Task: estimate the HSE06 result for orthorhombic Al5 As2 P1 Sb2 (Imm2, no. 44).
Answer: calculated smallest direct gap 1.627 eV

Q: What does LMBJ give for monoclinic Mg4 Se3 Te1 (Cm, no. 8) (+0.5% uniaxial strain along [010])?
A: The calculated smallest direct gap is 3.242 eV.

Q: What does HSE06 give for Sb2SO6 (C2/c) (-2.25% biaxial strain in the (010) plane, other dimensions held)?
A: The calculated smallest direct gap is 4.429 eV.

Q: What does r2SCAN give for NbIrSn (F-43m) (+0.8% biaxial strain in the (001) plane)?
A: The calculated smallest direct gap is 1.293 eV.

Q: What does HSE06 give for tetragonal Mg3 O8 Sn3 Zn2 (P4mm, no. 99)?
A: The calculated smallest direct gap is 2.675 eV and the hole mass (harmonic mean over directions) is 1.925 m_e.

Task: estimate the LDA (VWN) result for Ba2SSe (R-3m) (-1.6% uniaxial strain along [0001]).
Answer: calculated smallest direct gap 2.062 eV

Task: estimate the ωB97X result for orthorhombic Ca1 Cl4 Sr1 (Cmmm, no. 65).
Answer: calculated smallest direct gap 11.25 eV

In the lab, unstrained ZnO (P63mc) shows a band gap of 3.37 eV (powder, 10 K, photoluminescence).
Task: estimate the mTASK result for wurtzite ZnO (P6_3mc, no. 186) (+1% uniaxial strain along [11-20]).
Answer: calculated smallest direct gap 2.126 eV

Task: estimate the sX-LDA result for tetragonal Ag2 B1 In1 S4 (I-4, no. 82) (+1% biaxial strain in the (001) plane).
Answer: calculated smallest direct gap 2.155 eV

Q: What does HSE06+D3(BJ) give for orthorhombic As1 Ge1 Se1 (Pnna, no. 52)?
A: The calculated smallest direct gap is 2.497 eV.

Q: What does r2SCAN give for tetragonal Ba1 Mo1 S4 (I4_1/a, no. 88)?
A: The calculated smallest direct gap is 1.388 eV.

Q: What does HISS give for monoclinic Pb3 Sn1 Te4 (C2/m, no. 12)?
A: The calculated smallest direct gap is 0.957 eV.

Task: estimate the HSEsol result for tetragonal As5 B1 Ga4 (I-4m2, no. 119).
Answer: calculated smallest direct gap 1.205 eV

Task: estimate the HSE06 result for CsNa2BiBr6 (R3) (-2.4% biaxial strain in the (0001) plane).
Answer: calculated smallest direct gap 4.484 eV

Task: estimate the HSE06 result for monoclinic Ga4 O8 Sn1 (C2/m, no. 12).
Answer: calculated smallest direct gap 4.078 eV

Task: estimate the DD-r2SCANH result for orthorhombic K2 Pt1 S2 (Cmc2_1, no. 36).
Answer: calculated smallest direct gap 3.472 eV